Experimentally, unstrained SiO2 (P3121) has a volume of 12.58 Å³/atom (diffraction). We ran r²SCAN on silicon(IV) oxide [Imma, no. 74] (+0.8% (100) biaxial strain) and found that its volume is 19 Å³ per atom.